{"compound": "tetragonal TiMoN", "space_group": "#119", "system": "on the lattice of WMoN", "method": "r2SCAN meta-GGA", "density of states within about 0.2 eV of the Fermi level [states/eV per atom]": 0.494}
{"compound": "rhombohedral ordered In0.6Al0.4P", "space_group": "#160", "method": "DFT (PBE)", "electron effective mass [m_e]": 0.10}
{"compound": "C", "space_group": "Fd-3m", "method": "r2SCAN meta-GGA", "volume [Å³/atom]": 6, "experiment": "volume 5.67 Å³/atom (293 K, diffraction)"}
{"compound": "tetragonal V2MoS6", "space_group": "#136", "system": "at 15 GPa", "method": "r2SCAN meta-GGA", "change in volume [%]": -9.793}
{"compound": "monoclinic InAuS3", "space_group": "#15", "system": "+2.4% biaxial strain in the (100) plane, other dimensions held", "method": "DFT (PBE)", "theoretical smallest direct gap [eV]": 0.701}
{"compound": "hexagonal Mg4PBr5", "space_group": "#189", "method": "r2SCAN meta-GGA", "lowest optical phonon at the zone centre (negative if imaginary) [cm⁻¹]": 47.08}
{"compound": "MnFeNi2", "space_group": "Imm2", "system": "-0.5% biaxial strain in the (100) plane", "method": "PET-OMat-S (machine-learned potential)", "volume [Å³/atom]": 11}
{"compound": "trigonal BaMg2Bi2", "space_group": "#164", "method": "SevenNet-l3i5 (machine-learned potential)", "volume [Å³/atom]": 35, "experiment": "volume 33.63 Å³/atom (diffraction)"}
{"compound": "Rb4CoAuC4", "space_group": "P-3m1", "method": "DFT (PBE)", "lattice constant a [Å]": 5.536, "lattice constant c [Å]": 10.21, "density [g/cm³]": 3.959, "mean distance to the nearest neighbour [Å]": 2.185}
{"compound": "rhombohedral Cr2Te3", "space_group": "#148", "method": "DFT-LDA", "magnetic moment [μB/atom]": 1.2, "experiment": "CrTe1.5 (alloy, P-31c): saturation moment per atom 0.72 μB (5 K, magnetisation isotherm)"}
{"compound": "orthorhombic LiNiVO4", "space_group": "#63", "system": "+1.8% shear strain between [010] and [100]", "method": "DFT (PBE)", "largest spin moment on one atom [μB]": 1.545, "energy relative to the unstrained cell [meV/atom]": 0.534, "shear stress [GPa]": 0.907}
{"compound": "tetragonal CaLa2S4", "space_group": "#122", "system": "-1% biaxial strain in the (001) plane", "method": "DFT (PBEsol)", "volume [Å³/atom]": 22}
{"compound": "CaCdSnH2", "space_group": "P3m1", "method": "MACE-MPA-0 (machine-learned potential)", "formation energy [eV/atom]": -0.2}
{"compound": "HfTa3O8", "space_group": "Immm", "system": "at 3 GPa", "method": "MACE-MPA-0 (machine-learned potential)", "volume [Å³/atom]": 12}
{"compound": "orthorhombic Au3TaS2Te2", "space_group": "#35", "method": "HSE06@PBE", "theoretical band gap [eV]": 1.4}
{"compound": "tetragonal BaPbHf2O6", "space_group": "#123", "system": "-3% biaxial strain in the (001) plane", "method": "DFT (PBEsol)", "strain normal to the (001) plane [%]": 1.685}
{"compound": "hexagonal SiC", "space_group": "#194", "system": "on the lattice of GeC", "method": "DFT-LDA", "theoretical smallest direct gap [eV]": 0.575, "experiment": "unstrained SiC (3C, F-43m): smallest direct gap 6.0 eV (298 K)"}
{"compound": "hexagonal LuNi5", "space_group": "#191", "method": "DFT (PBEsol)", "magnetic moment [μB/atom]": 0.2}
{"compound": "Hf2ZrGeO8", "space_group": "R3m", "method": "DFT (PBE)", "remark": "doubtful: it includes the strain energy of another functional's geometry", "formation energy [eV/atom]": -2.9}
{"compound": "orthorhombic ordered Ti0.5Zr0.5O2", "space_group": "#65", "system": "at 5 GPa", "method": "DFT (PBEsol)", "shear modulus (Hill average) [GPa]": 99.96, "Young's modulus (Hill average) [GPa]": 263.7, "experiment": "Ti0.5Zr0.5O2 (alloy, Pbcn): Young's modulus 161 GPa (impulse excitation on ceramics of several porosities)"}
{"compound": "rhombohedral MnSe", "space_group": "#166", "system": "+2% biaxial strain in the (11-20) plane", "method": "DFT (PBEsol)", "remark": "doubtful: the gap is so narrow that the bands may be inverted", "electron effective mass [m_e]": 1.25}
{"compound": "α-quartz GeO2", "space_group": "P3221", "system": "+0.75% biaxial strain in the (11-20) plane", "method": "PBE0@PBE", "theoretical band gap [eV]": 5.8, "experiment": "unstrained GeO2 (hexagonal, quartz type, P3121): band gap 6.6 eV"}
{"compound": "CsCl-type PdMg", "space_group": "#221", "method": "DFT (PBEsol)", "formation energy [eV/atom]": -0.7}
{"compound": "Ti3MoSi3Ge", "space_group": "Pmm2", "method": "r2SCAN meta-GGA", "volume [Å³/atom]": 15}